Simulation summary

| compound | symmetry | case | method | remark | result | measured |
|---|---|---|---|---|---|---|
| CaSiCl6 | Fm-3m | - | PBEsol+D3 | doubtful | direction-averaged hole mass m_h (harmonic mean) 1.749 m0 | - |
| C5H14ClN3 | P21/c | at 8 GPa | HSE06+D3 | - | calculated smallest valence-to-conduction band gap at the same k-point 5.787 eV | - |
| Ge3Si3N8 | R3 | -1.5% uniaxial strain along [0001] | evGW@r²SCAN | - | calculated smallest valence-to-conduction band gap at the same k-point 5.671 eV | - |
| Tl2PdHg2Cl8 | C2/m | - | PET-OMat-S (machine-learned potential) | doubtful: it includes the strain energy of another functional's geometry | formation energy -0.9 eV atom⁻¹ | - |
| Ba2Au3In4Ga | P-4m2 | -1% biaxial strain in the (100) plane | PET-OMat-S (machine-learned potential) | - | average volume per atom 27 Å³ per atom | - |
| Y3Tl | Pm-3m | - | DFT-PBEsol | - | formation energy -0.3 eV atom⁻¹ | - |
| NbAu6Ni | P4/mmm | - | DFT-PBEsol | doubtful: two programs disagree under PBEsol | total magnetic moment per atom 0.2 μB per atom | - |
| Cd2STe | R3m | R3m order with 50% unlike pairs | BEEF-vdW | - | average volume per atom 32 Å³ per atom | - |
| Zr5SSe9 | P3m1 | at 1.5 GPa | HSE06+D3 | - | average volume per atom 24 Å³ per atom | - |
| SrMnSn | P4/nmm | at 2 GPa | DFT-r2SCAN | - | lattice parameter a 4.618 Å; c lattice constant 7.574 Å; volumetric mass density 5.372 g/cc; average nearest-neighbor distance 3.003 Å; shortest center-to-vertex distance in the Sn coordination polyhedron 2.815 Å; largest Sn–ligand distance in the first coordination shell 2.815 Å | SrMnSn (P4/nmm) at ambient pressure: a = 4.65, c = 7.74 Å (diffraction) |
| Ge5SiC4 | Imm2 | at 9 GPa | DFT-PBEsol | - | N(E) within ~0.2 eV of E_F 0.195 states/eV per atom | - |
| PdAuSb4 | P4/mmm | - | DFT-PBEsol | - | lowest zone-center optical phonon frequency (negative if imaginary) 66.81 cm⁻¹ | - |
| La2Cu2O5 | Pbam | +2.4% biaxial strain in the (001) plane | DFT (LDA) | - | N(E) within ~0.4 eV of E_F 0.251 states/eV per atom | - |
| PbPr2Sc2O7 | I4/mmm | at 2 GPa | DFT-PBEsol | - | total magnetic moment per atom 0.3 μB per atom | - |
| PdCo2PtSn2 | P3m1 | - | DFT-r2SCAN | - | N(E) within ~0.2 eV of E_F 0.405 states/eV per atom; spin polarization near the Fermi level -30.66 %; modulus of rigidity (Hill average) 24.05 GPa; VRH-averaged elastic modulus E 67.71 GPa; stiffness matrix element C11 181.1 GPa; stiffness matrix element C12 111.8 GPa | - |
| Mg4IrPtAl2 | P-6m2 | +2% biaxial strain in the (0001) plane | DFT-HSE06 | doubtful | energy difference ΔE with respect to the unstrained lattice 10.04 meV per atom | - |
| LiInGeS4 | I-4 | - | PBEsol+D3 | doubtful | direction-averaged hole mass m_h (harmonic mean) 1.406 m0 | - |
| K4ThSe4 | C2/m | - | DFT-r2SCAN | - | modulus of rigidity (Hill average) 9.60 GPa; VRH-averaged elastic modulus E 24.77 GPa; Poisson's ratio ν_H in the Hill approximation 0.290; longitudinal sound velocity v_l (polycrystalline) 3.050 km s⁻¹; aggregate shear-wave velocity V_S 1.659 km s⁻¹ | - |
| MnFe5Ga4 | P4/mmm | +3.38% shear strain between [100] and [001] | DFT-PBEsol | - | total magnetic moment per atom 0.4 μB per atom | - |
| Ga4Al3P6As | R3m | +1% biaxial strain in the (10-10) plane, other dimensions held | DFT-r2SCAN | - | average nearest-neighbor distance 2.384 Å; shortest center-to-vertex distance in the As coordination polyhedron 2.417 Å; largest As–ligand distance in the first coordination shell 2.472 Å | - |
| Na4CdAs2 | R-3m | - | PET-OMAD-S+D3(BJ) (machine-learned potential) | - | modulus of rigidity (Hill average) 11.79 GPa; VRH-averaged elastic modulus E 30.39 GPa; stiffness matrix element C11 45.78 GPa; stiffness matrix element C12 11.56 GPa; stiffness matrix element C13 11.13 GPa; stiffness matrix element C33 57.29 GPa | - |
| SnTe | I4/mmm | - | MS-B86bl | - | N(E) within ~0.2 eV of E_F 0.220 states/eV per atom; mean Fermi velocity ⟨v_F⟩ 5.979 10⁵ m/s | - |
| RuPdPt6Ge4 | Pm | - | DFT-HSE06 | - | N(E) within ~0.4 eV of E_F 0.217 states/eV per atom | - |
| In4S2SeTe3 | Imm2 | - | DFT-r2SCAN | - | N(E) within ~0.2 eV of E_F 0.296 states/eV per atom | - |